Experimentally, CsCdCl3 (P63/mmc) has an optical gap of 4.75 eV (optical absorption). When cubic CsCdCl3 in Pm-3m, cubic is calculated with GW (G₀W₀@PBE), the theoretical E_gap is 3.72 eV.